Simulation summary

compound, space group, system, theory, remark, result, expt.
Pb5S4Se, C2/m, +1.5% biaxial strain in the (001) plane, r²SCAN, -, "energy relative to the unstrained cell 3.892 meV/atom; mean in-plane stress, positive in tension 1.539 GPa", -
3C-SiC, F-43m, -, MS2, -, hole mass (harmonic mean over directions) 0.494 m_e, hole mass 0.45 m_e (3C)
monoclinic CoPtSi, Pm, -, MACE-MPA-0 (machine-learned potential), -, volume 13.0 Å³/atom, -
tetragonal NiC₃P₄, I-42m, 4 GPa, GGA-PBE, doubtful, density of states within about 0.2 eV of the Fermi level 0.044 states/eV per atom, -
monoclinic NbTaP₂, Pc, "Pc chemical order, 38% hetero-pairs", PET-OMAD-S (machine-learned potential), -, bulk modulus 189 GPa, -
AlBNP, P3m1, +1% biaxial strain in the (0001) plane, HSE06@PBE, -, calculated band gap 2.08 eV, -
Hf2TiRuN4, Pmmm, -, PET-OMat-S (machine-learned potential), -, energy of formation -1.21 eV/atom, -
trigonal MoTaS₂Te₂, P3m1, -, rev-vdW-DF2, -, density of states within about 0.2 eV of the Fermi level 0.591 states/eV per atom, -
orthorhombic SnGeSi₂O₈, Pmmm, under uniaxial strain of +1.5% in the [010] direction, AM05, -, volume 9.5 Å³/atom, -
monoclinic V₂NbHfO₈, C2/m, ISPIN = 1, MS2, doubtful: it includes the strain energy of another functional's geometry, energy relative to the ferromagnetic start 838.1 meV per V atom, -
cubic CdLi₃, Fm-3m, -, revPBE, -, density of states within about 0.2 eV of the Fermi level 0.476 states/eV per atom; mean Fermi velocity 7.585 10⁵ m/s; shear modulus (Hill average) 8.13 GPa; Young's modulus (Hill average) 21.64 GPa; elastic constant C11 23.92 GPa; elastic constant C12 20.01 GPa, -
monoclinic TiHf₃S₈, P2/m, at the lattice parameters of Hf₃ZrS₈, PBE+D3(BJ), -, hole mass (harmonic mean over directions) 0.691 m_e, -
cubic AlZnPd, F-43m, -, GGA-PBE, -, elastic constant C44 2.23 GPa; Poisson's ratio (Hill average) 0.486; longitudinal speed of sound in a polycrystal 4.037 km/s; transverse speed of sound in a polycrystal 0.666 km/s; elastic Debye temperature 87.38 K, -
β-GaInO₃, -, +1.5% biaxial strain parallel to (010), PET-OMat-S (machine-learned potential), -, volume 13.1 Å³/atom, unstrained GaInO3 (P63/mmc): volume 11.42 Å³/atom (diffraction)
monoclinic Rb₂PNO₆, Pm, -, SevenNet-0 (machine-learned potential), without LO-TO splitting, top optical phonon 1312 cm-1, -
Sr3SiSe, P3m1, -, r²SCAN, -, volume 34.6 Å³/atom, -